Simulation summary

With LDA, we obtain for fcc Co a single-crystal elastic constant C44 of 180.3 GPa, a maximum site-projected spin moment of 1.552 μB, a polycrystalline Poisson's ratio ν (Hill average) of 0.298, a longitudinal wave velocity of the polycrystalline aggregate of 6.697 km s⁻¹, a v_t (polycrystal) of 3.591 km s⁻¹ and a Debye temperature from elastic constants of 553.1 K. In experiments on it, the C44 is 92 GPa (298 K), the Poisson's ratio is 0.337 (β (fcc), 298 K) and the Debye temperature is 410 K (cubic). In experiments on Co (P63/mmc), the longitudinal speed of sound is 5.88 km/s (293 K) and the transverse speed of sound is 3 km/s. In experiments on Co (cubic close-packed (fcc), nanocrystalline, Fm-3m), the ordered moment is 1.8 μB (film, 21.6 nm, for Co, 300 K, SQUID magnetometry).
With PBE, we obtain for Nb6TaN7 in P-6m2 (remark: doubtful) a single-crystal elastic constant C44 of 218.4 GPa and a polycrystalline Poisson's ratio ν (Hill average) of 0.216.
With PBE, we obtain for PbTiBa2O6 in P4mm a single-crystal elastic constant C44 of 64.95 GPa, a polycrystalline Poisson's ratio ν (Hill average) of 0.243, a longitudinal wave velocity of the polycrystalline aggregate of 5.199 km s⁻¹, a v_t (polycrystal) of 3.027 km s⁻¹ and a Debye temperature from elastic constants of 406.1 K.
With MACE-MPA-0 (machine-learned potential), we obtain for Sc4YN5 in I4/m a single-crystal elastic constant C44 of 156.9 GPa, a polycrystalline Poisson's ratio ν (Hill average) of 0.175, a longitudinal wave velocity of the polycrystalline aggregate of 9.016 km s⁻¹, a v_t (polycrystal) of 5.658 km s⁻¹ and a Debye temperature from elastic constants of 804.7 K.
Calculations on NiCoPt2Lu4Sb4 in R3m with MACE-MPA-0 (machine-learned potential) yield a single-crystal elastic constant C44 of 53.91 GPa and a maximum zone-centre vibrational frequency of the computational cell of 189.3 cm⁻¹.
Calculations on HgCdSeTe in P3m1 with SevenNet-0 (machine-learned potential) yield a single-crystal elastic constant C44 of 8.17 GPa, a polycrystalline Poisson's ratio ν (Hill average) of 0.396, a longitudinal wave velocity of the polycrystalline aggregate of 2.735 km s⁻¹, a v_t (polycrystal) of 1.135 km s⁻¹ and a Debye temperature from elastic constants of 118.4 K.
Calculations on CrPdSb2 in P-3m1 with SevenNet-0 (machine-learned potential) yield a single-crystal elastic constant C44 of 36.58 GPa and a polycrystalline Poisson's ratio ν (Hill average) of 0.411.
With PBE, we obtain for Hg2SSe in P3m1 (remark: doubtful) a single-crystal elastic constant C44 of 11.91 GPa, a polycrystalline Poisson's ratio ν (Hill average) of 0.365, a longitudinal wave velocity of the polycrystalline aggregate of 2.956 km s⁻¹, a v_t (polycrystal) of 1.362 km s⁻¹ and a Debye temperature from elastic constants of 148.9 K.
With SevenNet-0 (machine-learned potential), we obtain for Al2GaNi2 in P3m1 a single-crystal elastic constant C44 of 34.06 GPa.
Calculations on In5P4As in R3m with GFN1-xTB (tight binding) yield a single-crystal elastic constant C44 of 19.62 GPa, a polycrystalline Poisson's ratio ν (Hill average) of 0.343 and a Vickers hardness (empirical model) of 3.419 GPa.
With PBE, we obtain for β-Sn3N4 in P63/m (remark: doubtful) a single-crystal elastic constant C44 of 33.79 GPa, a polycrystalline Poisson's ratio ν (Hill average) of 0.351, a Vickers hardness (empirical model) of 5.217 GPa, a longitudinal wave velocity of the polycrystalline aggregate of 5.119 km s⁻¹, a v_t (polycrystal) of 2.454 km s⁻¹ and a Debye temperature from elastic constants of 319.2 K. As measured, Sn3N4 (Fd-3m) has a Vickers hardness of 11 GPa (load 1 N).
With PBE, we obtain for RbAlGeO4 in P63 a single-crystal elastic constant C44 of 24.96 GPa, a polycrystalline Poisson's ratio ν (Hill average) of 0.269, a longitudinal wave velocity of the polycrystalline aggregate of 5.261 km s⁻¹, a v_t (polycrystal) of 2.958 km s⁻¹ and a Debye temperature from elastic constants of 383.8 K.
Calculations on Ga3Al2As4Sb in R3m with PET-MAD-S 1.6 (machine-learned potential) yield a single-crystal elastic constant C44 of 33.78 GPa.
With MACE-MPA-0 (machine-learned potential), we obtain for CoNi4Al5 in P4/m a single-crystal elastic constant C44 of 119.4 GPa.
Calculations on AlRu2Nb in P4/mmm with MACE-MPA-0 (machine-learned potential) yield a single-crystal elastic constant C44 of 107.3 GPa, a polycrystalline Poisson's ratio ν (Hill average) of 0.304, a longitudinal wave velocity of the polycrystalline aggregate of 6.846 km s⁻¹, a v_t (polycrystal) of 3.631 km s⁻¹ and a Debye temperature from elastic constants of 490.4 K.
With r2SCAN, we obtain for TaRb3O8 in I-42m a single-crystal elastic constant C44 of 10.92 GPa, a polycrystalline Poisson's ratio ν (Hill average) of 0.301, a longitudinal wave velocity of the polycrystalline aggregate of 3.437 km s⁻¹, a v_t (polycrystal) of 1.834 km s⁻¹ and a Debye temperature from elastic constants of 238.5 K.